Crystal	Space group	System	Theory	Remark	Result	experimental value
Ta2MoN3	P3	-	PBEsol	-	density of states within about 0.4 eV of the Fermi level 0.419 states/eV per atom	-
Al3PAsSb	P3m1	-	PBE	doubtful	electron effective mass 0.14 m_e	-
ZrHfO4	P21/c	uniaxial [001] strain of -1.5%	MACE-MPA-0+D3(BJ) (machine-learned potential)	-	volume 12.8 Å³/atom	-
Co	Fm-3m	-	vdW-DF-cx	-	elastic constant C12 187.7 GPa; elastic constant C44 159.9 GPa; largest spin moment on one atom 1.606 μB	C12 160 GPa (298 K), C44 92 GPa (298 K); Co (cubic close-packed (fcc), nanocrystalline, Fm-3m): ordered moment 1.8 μB (film, 21.6 nm, for Co, 300 K, SQUID magnetometry)
LiBiO3	R-3c	under 7.5 GPa pressure	PBEsol	-	volume 11.3 Å³/atom	-
Na2CuCl3	P-3m1	-	optB88-vdW	-	lowest optical phonon at the zone centre (negative if imaginary) 21.84 cm⁻¹	-
Mg4SSe3	P3m1	-	AM05	-	computed band gap 2.76 eV	-
Rb2PtC2	P-3m1	in the Cs2PtC2 lattice	HSE06	-	computed smallest direct gap 1.600 eV	-
SnSi5	P3m1	-	PET-MAD-S 1.6 (machine-learned potential)	-	shear modulus (Hill average) 44.39 GPa; Young's modulus (Hill average) 111.4 GPa; elastic constant C11 138.8 GPa; elastic constant C12 45.93 GPa; elastic constant C13 38.21 GPa; elastic constant C33 160.3 GPa	-
CdSiP2	P3m1	-	HSE06	-	computed band gap 0.00 eV	CdSiP2 (I-42d): band gap 2.2 eV
wurtzite SiGe	P63mc	-2.4% biaxial strain in the (0001) plane	GFN1-xTB (tight binding)	-	lowest optical phonon at the zone centre (negative if imaginary) 59.90 cm⁻¹	-
TaNbRu2	P4/mmm	+1.6% biaxial strain in the (001) plane, other dimensions held	PBEsol	doubtful	energy relative to the unstrained cell 12.66 meV/atom	-
CsLuTi2O6	Amm2	-	PBEsol	-	hole mass (harmonic mean over directions) 1.911 m_e	-
CuBr-V	-	under 6 GPa pressure	PET-OMAD-S (machine-learned potential)	without LO-TO splitting	highest zone-center phonon 237 cm-1	CuBr (F-43m) at ambient pressure: highest zone-centre phonon 138 cm⁻¹ (single crystal, 80 K, Raman)
InGaAl2Sb4	P-4m2	-	PBE	-	bulk modulus 45 GPa	-
InAl3O6	R32	-	PBE	-	computed band gap 3.71 eV	-
W4S7Se	Pm	-2.4% biaxial strain in the (001) plane	PBE+D3(BJ)	-	energy relative to the unstrained cell 19.98 meV/atom; mean in-plane stress, positive in tension -7.708 GPa	-
Cu3Ni2	P4/mmm	-	PBE	-	volume 11.5 Å³/atom	-
TaSi2C3	P3m1	-	rVV10	-	formation energy 0.49 eV/atom	-
Mg3CdO4	Cm	under 4 GPa pressure	PBEsol	-	volume 11.9 Å³/atom	-
Ge2SbInTe5	P3m1	on the lattice of Ge2SbGaTe5	rVV10	doubtful: the gap is so narrow that the bands may be crossed or inverted	computed band gap 0.07 eV	-
LuGaYN3	Imm2	under 9 GPa pressure	PBE	-	volume 12.2 Å³/atom	-
Sc2InAlO6	P-6m2	-	r²SCAN	-	computed smallest direct gap 3.278 eV	-
TaNbSi2	R-3m	at 10 GPa	PBEsol	-	change in volume -5.265 %	-
TiBr4	C2/c	under biaxial strain of +1.2% in the (001) plane	rSCAN	-	computed band gap 1.99 eV	-
Ni3Cu5	P2/m	-0.75% biaxial strain in the (010) plane	revPBE	doubtful	density of states within about 0.2 eV of the Fermi level 0.907 states/eV per atom	-
In2AlSb3	I-4m2	-	HSE06@PBE	-	computed smallest direct gap 0.766 eV	-
Ca2HfZrO6	I4/m	-	PBEsol	-	electron effective mass 0.85 m_e	-
WMoAl10	P312	-1% biaxial strain in the (0001) plane	EAM (force field)	-	volume 16.8 Å³/atom	-
Mg3ZnO4	R-3m	uniaxial [11-20] strain of +1%	revPBE+D3(BJ)	-	computed smallest direct gap 3.189 eV	-
ReO3-type AlF3	-	(001) plane strained biaxially by +2%, remaining dimensions unchanged	WC	doubtful	hole mass (harmonic mean over directions) 2.381 m_e	-
AuCrS2	P-3m1	in the AuCrSe2 lattice	RPBE	-	density of states within about 0.2 eV of the Fermi level 0.209 states/eV per atom; mean Fermi velocity 3.124 10⁵ m/s; spin polarisation near the Fermi level 50.58 %; largest spin moment on one atom 3.043 μB	-